{"compound": "ZnMgO2", "space_group": "#156", "system": "[11-20] axis strained uniaxially by +3%", "method": "PBE0", "calculated band-gap energy [eV]": 4.15, "measured": "Mg0.5Zn0.5O (alloy): band gap = 4.5 eV (film)"}
{"compound": "Ru3Mn", "space_group": "#10", "system": "in the unit cell of MnFe3", "method": "WC", "DOS near EF (about ±0.2 eV) [states/eV per atom]": 1.091, "mean carrier speed at the Fermi energy [10⁵ m/s]": 3.293, "degree of spin polarisation around EF [%]": 20.72, "highest spin magnetic moment among all atomic sites [Bohr magnetons]": 1.823}
{"compound": "In2YN3", "space_group": "#164", "method": "GGA-PBEsol", "E_f [eV atom⁻¹]": -0.75}
{"compound": "SnSiO4", "space_group": "#51", "system": "at a pressure of 6 GPa", "method": "r²SCAN", "average volume per atom [Å³ per atom]": 21.1}
{"compound": "La3SiI5", "space_group": "P-1", "method": "HSE06@PBE", "calculated minimum direct energy gap [eV]": 0.777}
{"compound": "GeS", "system": "sheet", "method": "DFT-LDA", "CBM depth below vacuum [eV]": 3.52}
{"compound": "AuCNS", "space_group": "#186", "method": "GGA-PBE", "harmonic average of the effective mass of holes over crystal directions [m0]": 0.604}
{"compound": "GaInAsSb", "space_group": "#156", "method": "PBEsol+D3(BJ)", "DOS near EF (about ±0.2 eV) [states/eV per atom]": 0.118}
{"compound": "SnFe2SrO6", "space_group": "#123", "system": "at a pressure of 8 GPa", "method": "DFT-LDA", "net spin moment [μB/atom]": 0.45}
{"compound": "AlIn3N2P2", "space_group": "#156", "method": "GGA-PBE", "E_f [eV atom⁻¹]": -0.01}
{"compound": "CdO", "space_group": "#194", "method": "optB88-vdW", "average volume per atom [Å³ per atom]": 18.2, "measured": "CdO (Fm-3m): volume = 12.94 Å³/atom (diffraction)"}
{"compound": "Sb2SeTe2", "system": "sheet, -0.75% uniaxial strain along a shortest lattice vector", "method": "r²SCAN", "average nearest-neighbor distance ⟨dNN⟩ [angstrom]": 2.950, "separation of the outermost nuclei along the surface normal [angstrom]": 7.265, "shortest Sb nearest-neighbour distance [angstrom]": 2.813, "first-shell Sb bond distance (max.) [angstrom]": 3.168, "in-plane lateral strain [%]": 0.225}
{"compound": "Zn4MgS3Se2", "space_group": "#160", "method": "PET-MAD-S 1.6+D3(BJ) (machine-learned potential)", "remark": "without LO-TO splitting", "highest Γ-point phonon frequency [1/cm]": 378}
{"compound": "Pb2HfTiO6", "space_group": "P4mm", "method": "r²SCANh", "calculated band-gap energy [eV]": 3.59}
{"compound": "YScAlN3", "space_group": "Imm2", "method": "PET-OMat-S+D3(BJ) (machine-learned potential)", "average volume per atom [Å³ per atom]": 11.5}
{"compound": "Al2Ga2AsSb3", "space_group": "#160", "system": "[0001] axis strained uniaxially by -0.75%", "method": "PET-OMat-S (machine-learned potential)", "remark": "without LO-TO splitting", "highest Γ-point phonon frequency [1/cm]": 325}